Computed values

[LDA] ordered SnSe0.5Te0.5 (space group P4/mmm, No. 123), on the lattice of Ge2SeTe: density of states within about 0.2 eV of the Fermi energy = 0.095 states/eV per atom
[PBE+D3(BJ)] GaBP2 (space group P-4m2, No. 115), Pmm2 order with 67% unlike pairs: calculated band gap = 0.35 eV
[PBEsol] GeO2 (space group I41/amd): wavenumber of the lowest-lying optical phonon at the Brillouin zone centre (negative if imaginary) = 191.4 cm^-1, average ε_∞ = 4.037; vs experimental value: GeO2 (P42/mnm): electronic permittivity = 4.1 (in the basal plane)
[r2SCAN] wurtzite Si0.5Ge0.5 (space group P63mc, No. 186), +4.5% biaxial strain in the (0001) plane: a = 4.090 Å, unit-cell parameter c = 6.400 Å, density = 3.608 g/cm³, mean nearest-neighbor separation = 2.432 Å, shortest Ge nearest-neighbour distance = 2.432 Å, maximum first-shell bond length around germanium = 2.483 Å
[MS2] cubic Ti3Sb: density of states within about 0.2 eV of the Fermi energy = 1.620 states/eV per atom
[PBE0@PBE] calcite-type gallium borate, +1.5% biaxial strain in the (0001) plane: calculated direct gap E_g,dir = 6.033 eV
[r²SCAN+D3(BJ)] W2MoReS8 (space group P-6m2, No. 187): V/N = 17.9 Å³ per atom
[PBEsol] SnSi7 (space group Amm2): bulk modulus K = 83 GPa
[PBE] Cs6Cr2O5 (space group Cm, No. 8), +1% uniaxial strain along [100], other dimensions held: max. atomic spin moment m_s = 1.954 μ_B, strain energy = 0.207 meV atom⁻¹, uniaxial stress σ (positive in tension) = 0.334 GPa
[PBE] rock-salt GeS (space group Fm-3m), at 15 GPa (remark: without LO-TO splitting): top zone-centre optical mode = 106 cm^-1
[PBEsol+U] NaAgCuF4 (space group Pc, No. 7), +6.75% shear strain between [010] and [001]: total magnetic moment per atom = 0.14 μ_B/atom
[LDA] hcp ruthenium: V/N = 13.1 Å³ per atom; vs experimental value: volume = 13.55 Å³/atom (diffraction)
[PBE+D3(BJ)] hafnium tetrachloride (space group P2/c, No. 13), -1% uniaxial strain along [001]: V/N = 26.9 Å³ per atom; vs experimental value: unstrained HfCl4 (P2/c): volume = 27.35 Å³/atom (diffraction)
[PBEsol] HgInGaSe4 (space group Aem2, No. 39), at 2 GPa: calculated band gap = 0.24 eV
[PBE] NdCr2SiC (space group Cmcm, No. 63): E_form = -0.30 eV atom⁻¹
[PBE] CsGaF4 (space group I-4m2, No. 119): electron effective mass = 0.66 mₑ
[PBEsol] Cd3HgSTe3 (space group Pmm2, No. 25): bulk modulus K = 44 GPa
[SevenNet-l3i5 (machine-learned potential)] GeSi5C6 (space group P3m1) (remark: without LO-TO splitting): top zone-centre optical mode = 870 cm^-1
[PBEsol] RuNiGe2 (space group P4/mmm, No. 123), on the lattice of RuNiSi2: calculated band gap = 0.00 eV
[PBE] Rb2Cs2PCl (space group R-3m, No. 166): density = 2.872 g/cm³, mean nearest-neighbor separation = 3.474 Å, a = 5.969 Å, unit-cell parameter c = 28.29 Å, average first-shell bond length around the Cs site = 3.355 Å
[HSE06@PBE] ordered Mg0.2Zn0.8O (space group C2/m, No. 12), +2.25% uniaxial strain along [001], other dimensions held: calculated band gap = 3.06 eV; vs experimental value: Mg0.2Zn0.8O (alloy, wurtzite, P63mc): optical gap = 3.75 eV (film, 300 K, nominal composition, Mg fraction 0.1725 by EDX, Tauc plot of absorption)
[PBEsol] Ir2CoPtAl4 (space group Cmmm, No. 65): V/N = 13.1 Å³ per atom
[PBE+U] Pb3Fe2CrO8 (space group P21, No. 4): max. atomic spin moment m_s = 4.250 μ_B
[AM05] PtNiGeSi (space group P21/m, No. 11), -1.5% uniaxial strain along [010]: V/N = 14.0 Å³ per atom
[PET-OMat-S (machine-learned potential)] InGaMgO4 (space group R3m), -1.5% biaxial strain in the (0001) plane: V/N = 11.9 Å³ per atom
[PET-OMat-S (machine-learned potential)] B2 LuAu, -3% biaxial strain in the (111) plane, other dimensions held: strain energy = 28.49 meV atom⁻¹, half-trace of the in-plane stress tensor (compression negative) = -7.512 GPa
[r2SCAN] Al5PAs2Sb2 (space group Cm, No. 8): harmonic average of the effective mass of holes over crystal directions = 0.346 mₑ
[PBE0] ordered Hf0.5Zr0.5O2 (space group Pmmn, No. 59): calculated band gap = 6.69 eV
[PET-MAD-S 1.6 (machine-learned potential)] K2BiSbTe4 (space group C2/m, No. 12), on the lattice of Tl2BiSbTe4: bulk modulus K = 32 GPa
[HSE06@PBE] H2SeO4 (space group P212121, No. 19): calculated band gap = 5.67 eV
[GW (G0W0@PBE)] strontium aluminum niobate (space group P4/mmm, No. 123): calculated band gap = 2.32 eV
[PBE] rutile-type iridium oxide: density of states within about 0.2 eV of the Fermi energy = 0.474 states/eV per atom